DFT results

Formula  Space group  Theory  Result  lab value
brannerite-type MgV2O6  -  r2SCAN+rVV10  ω_max(Γ) without LO-TO splitting 948 cm^-1; phonon frequency ω of the strongest Raman-active mode with 700 < ω < 1400 cm⁻¹ 948 cm^-1; scattering efficiency S of the strongest band at Raman shifts from 700 to 1400 cm⁻¹ 1204.4 10⁻⁹ per cm and steradian; total Raman scattering efficiency in the 700–1400 cm⁻¹ range (excluding LO modes) 1875.2 10⁻⁹ per cm and steradian; area of the dominant Raman band in the 700–1400 cm⁻¹ window normalised to the whole-spectrum area 26 %  highest zone-centre phonon = 925 cm⁻¹ (powder, Raman)
rutile MnF2  -  r2SCAN+U  ω_max(Γ) without LO-TO splitting 475 cm^-1  highest zone-centre phonon = 476 cm⁻¹ (rutile, single crystal, 298 K, B2g, highest Raman-active mode; infrared modes not listed, Raman scattering)
trigonal Cs2LiScCl6  P-3m1, no. 164  r2SCAN+rVV10  ω_max(Γ) without LO-TO splitting 414 cm^-1; phonon frequency ω of the strongest Raman-active mode with 120 < ω < 400 cm⁻¹ 285 cm^-1; scattering efficiency S of the strongest band at Raman shifts from 120 to 400 cm⁻¹ 86.1 10⁻⁹ per cm and steradian; total Raman scattering efficiency in the 120–400 cm⁻¹ range (excluding LO modes) 200.4 10⁻⁹ per cm and steradian; area of the dominant Raman band in the 120–400 cm⁻¹ window normalised to the whole-spectrum area 38 %  -
Ca3IrC4  Immm  r²SCAN  ω_max(Γ) without LO-TO splitting 1405 cm^-1; frequency of the lowest-lying optical mode -190 cm^-1  -
trigonal KIn(SeO3)2  P-3, no. 147  r²SCAN  ω_max(Γ) without LO-TO splitting 877 cm^-1; phonon frequency ω of the strongest Raman-active mode with 120 < ω < 400 cm⁻¹ 254 cm^-1; scattering efficiency S of the strongest band at Raman shifts from 120 to 400 cm⁻¹ 160.6 10⁻⁹ per cm and steradian; total Raman scattering efficiency in the 120–400 cm⁻¹ range (excluding LO modes) 245.5 10⁻⁹ per cm and steradian; area of the dominant Raman band in the 120–400 cm⁻¹ window normalised to the whole-spectrum area 30 %  -
tetragonal LiGaS2  I-42d, no. 122  r²SCAN  ω_max(Γ) without LO-TO splitting 380 cm^-1; phonon frequency ω of the strongest Raman-active mode with 120 < ω < 400 cm⁻¹ 284 cm^-1; scattering efficiency S of the strongest band at Raman shifts from 120 to 400 cm⁻¹ 419.2 10⁻⁹ per cm and steradian; total Raman scattering efficiency in the 120–400 cm⁻¹ range (excluding LO modes) 756.9 10⁻⁹ per cm and steradian; area of the dominant Raman band in the 120–400 cm⁻¹ window normalised to the whole-spectrum area 55 %  -
tetragonal BaS2  I4/mcm, no. 140  r2SCAN+D3  ω_max(Γ) without LO-TO splitting 486 cm^-1; strongest Raman mode frequency 479 cm^-1; dS/dΩ of the strongest Raman line with ω > 50 cm⁻¹ 441.4 10⁻⁹ per cm and steradian; integrated intensity of the strongest Raman peak relative to the total above 50 cm⁻¹ (LO modes excluded) 43 %; total Raman scattering efficiency above 50 cm⁻¹ (excluding LO modes) 1021.9 10⁻⁹ per cm and steradian  BaS2 (C2/c): highest zone-centre phonon = 474 cm⁻¹ (nanostructure, Raman)
monoclinic NaVWO6  Cm, no. 8  r²SCAN  ω_max(Γ) without LO-TO splitting 1002 cm^-1; phonon frequency ω of the strongest Raman-active mode with 120 < ω < 400 cm⁻¹ 121 cm^-1; scattering efficiency S of the strongest band at Raman shifts from 120 to 400 cm⁻¹ 198.1 10⁻⁹ per cm and steradian; total Raman scattering efficiency in the 120–400 cm⁻¹ range (excluding LO modes) 1016.2 10⁻⁹ per cm and steradian; area of the dominant Raman band in the 120–400 cm⁻¹ window normalised to the whole-spectrum area 11 %  -
orthorhombic SrVO3F  Pnma, no. 62  r²SCAN  ω_max(Γ) without LO-TO splitting 948 cm^-1  -
cubic perovskite LiBaH3  -  r²SCAN  ω_max(Γ) without LO-TO splitting 930 cm^-1; frequency of the lowest-lying optical mode 281 cm^-1; frequency of H vibrating in phase with its periodic images 733 cm^-1  -
tetragonal LaPt2Hg2  I4/mmm, no. 139  r²SCAN  ω_max(Γ) without LO-TO splitting 164 cm^-1; frequency of the lowest-lying optical mode 47 cm^-1; frequency of La vibrating in phase with its periodic images 67 cm^-1  -
hexagonal YIr3Ga2  P6/mmm, no. 191  r²SCAN  ω_max(Γ) without LO-TO splitting 298 cm^-1; frequency of the lowest-lying optical mode -39 cm^-1  -
orthorhombic AlPO4  C2221, no. 20  r2SCAN+rVV10  ω_max(Γ) without LO-TO splitting 1210 cm^-1; phonon frequency ω of the strongest Raman-active mode with 120 < ω < 400 cm⁻¹ 289 cm^-1; scattering efficiency S of the strongest band at Raman shifts from 120 to 400 cm⁻¹ 14.9 10⁻⁹ per cm and steradian; total Raman scattering efficiency in the 120–400 cm⁻¹ range (excluding LO modes) 32.0 10⁻⁹ per cm and steradian; area of the dominant Raman band in the 120–400 cm⁻¹ window normalised to the whole-spectrum area 18 %  -
trigonal SrCaSi4  P-3m1, no. 164  r²SCAN  ω_max(Γ) without LO-TO splitting 432 cm^-1; frequency of the lowest-lying optical mode 106 cm^-1; root-mean-square vibrational frequency 250 cm^-1  -
cubic ZrIrH6  F-43m, no. 216  r²SCAN  ω_max(Γ) without LO-TO splitting 1894 cm^-1; frequency of the lowest-lying optical mode 129 cm^-1; frequency of H vibrating in phase with its periodic images 1131 cm^-1  -
rhombohedral Y2Rh3Zn14  R-3m, no. 166  r²SCAN  ω_max(Γ) without LO-TO splitting 269 cm^-1; frequency of the lowest-lying optical mode 70 cm^-1; frequency of Y vibrating in phase with its periodic images 124 cm^-1  -
AlSeBr  Pmn21  r2SCAN+rVV10  ω_max(Γ) without LO-TO splitting 447 cm^-1; phonon frequency ω of the strongest Raman-active mode with 120 < ω < 400 cm⁻¹ 155 cm^-1; scattering efficiency S of the strongest band at Raman shifts from 120 to 400 cm⁻¹ 642.6 10⁻⁹ per cm and steradian; total Raman scattering efficiency in the 120–400 cm⁻¹ range (excluding LO modes) 723.6 10⁻⁹ per cm and steradian; area of the dominant Raman band in the 120–400 cm⁻¹ window normalised to the whole-spectrum area 52 %  -
tetragonal KBrCl  I4/mmm, no. 139  r2SCAN+rVV10  ω_max(Γ) without LO-TO splitting 254 cm^-1; phonon frequency ω of the strongest Raman-active mode with 120 < ω < 400 cm⁻¹ 181 cm^-1; scattering efficiency S of the strongest band at Raman shifts from 120 to 400 cm⁻¹ 2919.1 10⁻⁹ per cm and steradian; total Raman scattering efficiency in the 120–400 cm⁻¹ range (excluding LO modes) 4344.4 10⁻⁹ per cm and steradian; area of the dominant Raman band in the 120–400 cm⁻¹ window normalised to the whole-spectrum area 49 %  -
cubic LiRaF3  Pm-3m, no. 221  r2SCAN+rVV10  ω_max(Γ) without LO-TO splitting 349 cm^-1; position of the strongest IR band 349 cm^-1; fraction of the total IR intensity in the strongest line 54 %; I_IR of the most intense line 745 km/mol per formula unit; total IR intensity per unit volume 20.69 km/mol per Å³  -
tetragonal InPS4  I-4, no. 82  r2SCAN+rVV10  ω_max(Γ) without LO-TO splitting 550 cm^-1; phonon frequency ω of the strongest Raman-active mode with 120 < ω < 400 cm⁻¹ 273 cm^-1; scattering efficiency S of the strongest band at Raman shifts from 120 to 400 cm⁻¹ 2215.2 10⁻⁹ per cm and steradian; total Raman scattering efficiency in the 120–400 cm⁻¹ range (excluding LO modes) 3592.8 10⁻⁹ per cm and steradian; area of the dominant Raman band in the 120–400 cm⁻¹ window normalised to the whole-spectrum area 47 %  -
tetragonal LiOH  P4/nmm, no. 129  r²SCAN  ω_max(Γ) without LO-TO splitting 3844 cm^-1; position of the strongest IR band 372 cm^-1; fraction of the total IR intensity in the strongest line 45 %; I_IR of the most intense line 445 km/mol per formula unit; total IR intensity per unit volume 37.53 km/mol per Å³  highest zone-centre phonon = 3678 cm⁻¹ (powder, infrared absorption)
rhombohedral Ca2BN2I  R-3m, no. 166  r²SCAN  ω_max(Γ) without LO-TO splitting 1756 cm^-1; phonon frequency ω of the strongest Raman-active mode with 120 < ω < 400 cm⁻¹ 327 cm^-1; scattering efficiency S of the strongest band at Raman shifts from 120 to 400 cm⁻¹ 69.7 10⁻⁹ per cm and steradian; total Raman scattering efficiency in the 120–400 cm⁻¹ range (excluding LO modes) 80.2 10⁻⁹ per cm and steradian; area of the dominant Raman band in the 120–400 cm⁻¹ window normalised to the whole-spectrum area 34 %  -
trigonal Bi2Br3Cl3  P-31m, no. 162  r2SCAN+rVV10  ω_max(Γ) without LO-TO splitting 243 cm^-1; phonon frequency ω of the strongest Raman-active mode with 120 < ω < 400 cm⁻¹ 173 cm^-1; scattering efficiency S of the strongest band at Raman shifts from 120 to 400 cm⁻¹ 742.5 10⁻⁹ per cm and steradian; total Raman scattering efficiency in the 120–400 cm⁻¹ range (excluding LO modes) 1413.7 10⁻⁹ per cm and steradian; area of the dominant Raman band in the 120–400 cm⁻¹ window normalised to the whole-spectrum area 35 %  -
Ti6NiSbH  Pmm2  r²SCAN  ω_max(Γ) without LO-TO splitting 1519 cm^-1; frequency of the lowest-lying optical mode 101 cm^-1; frequency of H vibrating in phase with its periodic images 1303 cm^-1  -
tetragonal Rb4(N3)3I  I4/mmm, no. 139  r2SCAN+rVV10  ω_max(Γ) without LO-TO splitting 2126 cm^-1; scattering efficiency S of the strongest band at Raman shifts from 120 to 400 cm⁻¹ 113.6 10⁻⁹ per cm and steradian; total Raman scattering efficiency in the 120–400 cm⁻¹ range (excluding LO modes) 205.2 10⁻⁹ per cm and steradian; area of the dominant Raman band in the 120–400 cm⁻¹ window normalised to the whole-spectrum area 11 %  -
hexagonal YRu3Si2  P6/mmm, no. 191  r²SCAN  ω_max(Γ) without LO-TO splitting 439 cm^-1; frequency of the lowest-lying optical mode 92 cm^-1; frequency of Y vibrating in phase with its periodic images 109 cm^-1  -
GeSiO4  I-4  r²SCAN  ω_max(Γ) without LO-TO splitting 1030 cm^-1; strongest Raman mode frequency 396 cm^-1; dS/dΩ of the strongest Raman line with ω > 50 cm⁻¹ 136.7 10⁻⁹ per cm and steradian; total Raman scattering efficiency above 50 cm⁻¹ (excluding LO modes) 181.2 10⁻⁹ per cm and steradian; integrated intensity of the strongest Raman peak relative to the total above 50 cm⁻¹ (LO modes excluded) 75 %  -
tetragonal LaZn11  I41/amd, no. 141  r²SCAN  ω_max(Γ) without LO-TO splitting 226 cm^-1; frequency of the lowest-lying optical mode 60 cm^-1; frequency of La vibrating in phase with its periodic images 109 cm^-1  -
fluorite-type RhH2  -  r²SCAN  ω_max(Γ) without LO-TO splitting 1040 cm^-1; frequency of the lowest-lying optical mode 392 cm^-1; frequency of H vibrating in phase with its periodic images 785 cm^-1  -
monoclinic Pb2BrF3  C2/m, no. 12  r²SCAN  ω_max(Γ) without LO-TO splitting 387 cm^-1; scattering efficiency S of the strongest band at Raman shifts from 120 to 400 cm⁻¹ 36.5 10⁻⁹ per cm and steradian; total Raman scattering efficiency in the 120–400 cm⁻¹ range (excluding LO modes) 151.5 10⁻⁹ per cm and steradian; area of the dominant Raman band in the 120–400 cm⁻¹ window normalised to the whole-spectrum area 7 %  -
ScNbO4  Pnc2  r²SCAN  ω_max(Γ) without LO-TO splitting 844 cm^-1; phonon frequency ω of the strongest Raman-active mode with 120 < ω < 400 cm⁻¹ 298 cm^-1; scattering efficiency S of the strongest band at Raman shifts from 120 to 400 cm⁻¹ 112.2 10⁻⁹ per cm and steradian; total Raman scattering efficiency in the 120–400 cm⁻¹ range (excluding LO modes) 562.8 10⁻⁹ per cm and steradian; area of the dominant Raman band in the 120–400 cm⁻¹ window normalised to the whole-spectrum area 7 %  -
tetragonal LuOI  P4/nmm, no. 129  r²SCAN  ω_max(Γ) without LO-TO splitting 541 cm^-1; phonon frequency ω of the strongest Raman-active mode with 120 < ω < 400 cm⁻¹ 383 cm^-1; scattering efficiency S of the strongest band at Raman shifts from 120 to 400 cm⁻¹ 46.0 10⁻⁹ per cm and steradian; total Raman scattering efficiency in the 120–400 cm⁻¹ range (excluding LO modes) 49.8 10⁻⁹ per cm and steradian; area of the dominant Raman band in the 120–400 cm⁻¹ window normalised to the whole-spectrum area 11 %  -